First-principles data

Formula  Space group  Case  Functional  Remark  Calculated band gap [eV]  experiment
niobium(IV) sulfide  -  two-dimensional structure, -1% in-plane uniaxial strain perpendicular to the shortest lattice vector  WC  -  0.00  -
wolframite-type indium orthoniobate  -  +1% (001) biaxial strain  DD-RSH-CAM  -  5.77  -
CrW₃O₁₂  Cm, #8  -  HSE06  doubtful: the cell's symmetry or starting geometry may have kept it from a lower structure  2.45  -
Na2SrSe2  P-3m1  +2% biaxial strain in the (11-20) plane, other dimensions held  HSE06  -  3.16  -
AlGa₂NAs₂  P3m1, #156  cell parameters taken from Ga₂AlNP₂  HSE06  -  0.00  -
AlLuLa₂O₆  I4/m, #87  -  r2SCAN  -  3.60  -
Cu₄Co₄TaTi₃  Pmm2, #25  -  HISS  -  0.00  -
W4TeS7  R3m  -  r²SCAN0  -  2.35  -
ScGaMgSe₂STe  P1, #1  -  PBEsol  -  1.17  -
Sn₂HgNiU₂  P-6m2, #187  -  HSE06  -  0.00  -
LaRbS₂  R-3m, #166  -  GW (G₀W₀@PBEsol)  -  3.70  LaRbS2 (R-3m): band gap = 3.84 eV (doped, band edge in photoluminescence excitation)
NiPt₇  Fm-3m, #225  -3% uniaxial strain parallel to [111]  r2SCAN  -  0.00  -
MnGe  P6/mmm  spins ferromagnetic  WC  -  0.00  MnGe (P213): band gap = 0 eV (a metal, no gap)
TiTaO4  P2/c  -  PBEsol  -  0.00  -
AgRb₂F₅  P4/mmm, #123  -  v2-sregTM  -  0.00  -
ZrTiN2  P3m1  -  PBEsol  -  0.00  -